Calculated properties

Q: What does DFT-r2SCAN give for Sr2PdCuAs2 (strontium palladium copper arsenide) (space group Amm2)?
A: The V/N is 23.1 Å3/atom.

Task: estimate the DFT-r2SCAN result for intermetallic Au3Ag2In (space group Pmmn).
Answer: V/N 18.0 Å3/atom

Task: estimate the DFT-HSE06 result for intermetallic Y3CuZn2 (space group P4/mmm).
Answer: V/N 22.5 Å3/atom

Task: estimate the MACE-MPA-0 (machine-learned potential) result for CsNa2I3 (cesium sodium iodide) (space group C2/m).
Answer: V/N 42.0 Å3/atom

Q: What does SevenNet-0 (machine-learned potential) give for Ba2Sc2O2Te3 (space group C2/m)?
A: The V/N is 27.0 Å3/atom.

Q: What does DFT-r2SCAN give for IrRuNi6Ge2Si6 (space group R3)?
A: The V/N is 12.0 Å3/atom.

Task: estimate the PET-MAD-S 1.6 (machine-learned potential) result for intermetallic SrCa2Ga2 (space group I4/mmm).
Answer: V/N 30.9 Å3/atom

Q: What does DFT-PBEsol give for Ti2AlC (titanium aluminum carbide) (space group R3m)?
A: The V/N is 13.6 Å3/atom.

Q: What does DFT-PBEsol give for intermetallic Y5Ru4Ga (space group P4/mmm)?
A: The V/N is 19.6 Å3/atom.

Q: What does DFT-PBEsol give for La2Zn7Ag (space group Amm2)?
A: The V/N is 19.2 Å3/atom.

Task: estimate the DFT-r2SCAN result for intermetallic Nb2Mn2FeAl (space group Cmcm).
Answer: V/N 14.0 Å3/atom

Task: estimate the PET-MAD-S 1.6 (machine-learned potential) result for Li4CaSb2 (lithium calcium antimonide) (space group R-3m).
Answer: V/N 21.9 Å3/atom

Q: What does DFT-PBEsol give for δ-TiH2?
A: The V/N is 7.0 Å3/atom.
Experiment gives TiH2 (Fm-3m) a volume of 7.25 Å³/atom (diffraction).

Q: What does DFT-PBEsol give for Fr2NaFeCl6 (francium sodium iron chloride) (space group Fm-3m)?
A: The V/N is 27.6 Å3/atom.

Task: estimate the rev-vdW-DF2 result for Ba3PbO4 (space group Amm2).
Answer: V/N 20.5 Å3/atom

Q: What does PET-OMAD-S (machine-learned potential) give for YNbN2 (yttrium niobium nitride) (space group Pnma)?
A: The V/N is 12.3 Å3/atom.

Q: What does DFT-r2SCAN give for Cs4AgBr3 (cesium silver bromide) (space group Cmmm)?
A: The V/N is 50.3 Å3/atom.

Task: estimate the SevenNet-l3i5 (machine-learned potential) result for Pt2SeS (space group P4/mmm).
Answer: V/N 17.6 Å3/atom

Task: estimate the DFT-r2SCAN result for SnSi6C (space group Cm).
Answer: V/N 18.5 Å3/atom

Q: What does DFT-r2SCAN give for intermetallic Ni2Cu3 (space group C2/m)?
A: The V/N is 11.0 Å3/atom.

Task: estimate the PET-OMat-S (machine-learned potential) result for Cr4BC (space group Fdd2).
Answer: V/N 9.1 Å3/atom

Task: estimate the DFT-PBEsol result for TiV3C2P2 (space group P3m1).
Answer: V/N 11.1 Å3/atom

Task: estimate the MACE-MPA-0 (machine-learned potential) result for Li2CdSb (lithium cadmium antimonide) (space group Fm-3m).
Answer: V/N 20.4 Å3/atom

Q: What does DFT-PBEsol give for YSn2 (space group Fddd)?
A: The V/N is 27.6 Å3/atom.